First-principles data

TiPdSi₂ [Pmn2₁, #31], (100) surface, 5.9 Å film by optB88-vdW → work function φ 4.79 eV
K (potassium metal) [Im3̄m, #229], (110) surface, 7.4 Å film by vdW-DF2 (remark: doubtful: the k-mesh, or the interpolation on it, may be too coarse) → work function φ 1.36 eV; vs experiment: work function 2.39 eV (single crystal, (110) face)
Y₃Au₂, (100)-oriented slab, about 8 Å thick, with Cu for the outermost Au by PBE → work function φ 3.33 eV
rock-salt tin monophosphide, (001) surface, 22.4 Å film by PBE → work function φ 4.26 eV
epsilon-FeSi-type nickel monosilicide, (001) surface, 6.8 Å film by optB86b-vdW → work function φ 4.77 eV; vs experiment: NiSi (Pnma): work function 4.84 eV (approximate value)
FeSe (ferrous selenide) [P4/nmm, #129], isolated sheet, 1 layer by LDA (remark: doubtful) → work function φ 4.19 eV; vs experiment: FeSe (P4/nmm): work function 5.05 eV (on the (001) face, by laser photoemission, on a cleaved crystal)
TiNbO₄ [P4̄2₁m, #113], (100) surface, 7.0 Å film by LDA → work function φ 4.74 eV
ordered YCI₀.₅Br₀.₅, chlorine on the bromine site in a sheet, 1 in 4 by r2SCAN (remark: doubtful) → work function φ 4.28 eV
GeSb₂SeTe₃ [R3m, #160], isolated sheet, 2 layers by LDA (remark: doubtful) → work function φ 4.27 eV
SnCu, (101̄0)-oriented slab, about 11 Å thick, with Ti for the outermost Sn by RPBE → work function φ 4.39 eV
Cu₅Zn₂ [R3̄m, #166], (112̄0) surface, 6.6 Å film by PBEsol → work function φ 3.92 eV
CaGa₂ [P6₃/mmc, #194], (101̄0) surface, 15.3 Å film by PBEsol → work function φ 4.56 eV